Formula, Symmetry, System, lab value, Theory, Remark, Result
W4S3Se5, "P3m1, trigonal", "P3m1 configuration, 30% heteroatomic pairs", -, PBE, doubtful: it includes the strain energy of another functional's geometry, enthalpy of formation -0.65 eV/atom
SbGaPAs, P3m1, -, -, PET-OMat-S (machine-learned potential), -, enthalpy of formation -0.01 eV/atom
ZrSn2S6, -, sheet, -, PBE, -, a 3.689 Å; unit-cell parameter b 19.34 Å; mean nearest-neighbor separation 2.582 Å; thickness d from the bottommost to the topmost atom 2.977 Å; shortest bond length from Zr to its first coordination sphere 2.576 Å; maximum distance from Zr to its first-shell neighbors 2.628 Å
InAl2Sb2As, Imm2, -, -, HSE06@PBE, -, computed energy band gap 1.19 eV
SbAsTa2O8, "P1, triclinic", -, -, r2SCAN, -, harmonic mean of the directional hole effective masses 1.217 mₑ
KRbAu2, "Fm-3m, cubic", "(001) plane strained biaxially by -2.4%, remaining dimensions unchanged", -, PBE, without LO-TO splitting, top zone-centre optical mode 102 1/cm
SnSiO4, "F222, orthorhombic", "(001) plane strained biaxially by -3%, remaining dimensions unchanged", -, PBE, -, average electron effective mass 0.60 mₑ
MoSiC2, P3m1, -, -, PBEsol, -, enthalpy of formation 0.17 eV/atom
Zr3Hf3N8, "Imm2, orthorhombic", -, -, PBE, -, Voigt–Reuss–Hill shear modulus 89.86 GPa; modulus of elasticity (Hill average) 235.8 GPa; Poisson's ratio (Hill) 0.312; longitudinal wave velocity of the polycrystalline aggregate 6.391 km s⁻¹; v_t (polycrystal) 3.340 km s⁻¹
SnSi5, "Imm2, orthorhombic", under biaxial strain of -1% in the (001) plane, -, PBEsol, without LO-TO splitting, top zone-centre optical mode 504 1/cm
KPrH2, "P-3m1, trigonal", -, -, MACE-MPA-0 (machine-learned potential), without LO-TO splitting, top zone-centre optical mode 962 1/cm
CoP, Pnma, -, "density 6.24 g/cm³ (MnP type), a = 5.08, b = 3.28, c = 5.59 Å (powder X-ray diffraction, on the paper's own axes)", PBEsol, -, ρ 6.748 g cm⁻³; mean nearest-neighbor separation 2.180 Å; a 5.005 Å; unit-cell parameter b 3.232 Å; unit-cell edge length c 5.471 Å; mean distance d_avg of the 6 nearest atoms from the Co site 2.268 Å